DFT results

Compound & Space group & System & Theory & Remark & Theoretical energy gap [eV] & expt. \\
\hline
monoclinic Bi2Pd & C2/m, no. 12 & - & r²SCAN & - & 0.00 & Bi2Pd (β, I4/mmm): band gap 0 eV (a metal, no gap) \\
rhombohedral S4TeZn5 & R3m, no. 160 & under 3 GPa & GW (G₀W₀@r2SCAN) & - & 1.50 & - \\
2H delafossite CuO2Y & - & - & r²SCAN & - & 2.96 & CuO2Y (phase not stated): optical gap 3.5 eV \\
monoclinic Au2Cl2CsF4Rb & Cm, no. 8 & - & HSE & - & 2.66 & - \\
orthorhombic AgLiRh4 & Pmmm, no. 47 & shear strain of +3.6% between the [010] and [001] directions & HISS+SOC & - & 0.00 & - \\
moissanite-6H (CSi) & - & -1% (10-10) biaxial strain & HSE & - & 2.87 & unstrained CSi (6H, P63mc): band gap 2.86 eV (298 K, indirect) \\
cubic CoRh3 & Pm-3m, no. 221 & - & PBEsol+DMFT & - & 0.00 & - \\
1T-Te2Ti & P-3m1, no. 164 & - & HISS & - & 0.00 & band gap 0 eV (metallic, no gap) \\
tetragonal HgTe2Zn & P-4m2, no. 115 & +1.5% (001) biaxial strain & GGA-PBEsol & doubtful: the gap is so narrow that the bands may be crossed or inverted & 0.07 & - \\
Ra2AsI & R-3m & -2% uniaxial strain along [11-20] & GGA-PBEsol & - & 1.06 & - \\
rhombohedral Al2As3Ga2P & R3m, no. 160 & lattice parameters set to In2Al2PAs3 values & HSE & - & 1.23 & - \\
rhombohedral Ba2Br6NaTl & R3, no. 146 & - & HSE & - & 5.01 & - \\
cubic Co2RuSn & Fm-3m, no. 225 & - & HSE12s & - & 0.00 & - \\
orthorhombic Cr4N & Cmmm, no. 65 & under 7.5 GPa & mBEEF & - & 0.00 & - \\
SrPd2In & P63/mmc & -1% uniaxial strain along [11-20] & HSEsol & - & 0.00 & - \\
SrNiGaGe2 & I4mm & - & AM05 & - & 0.00 & - \\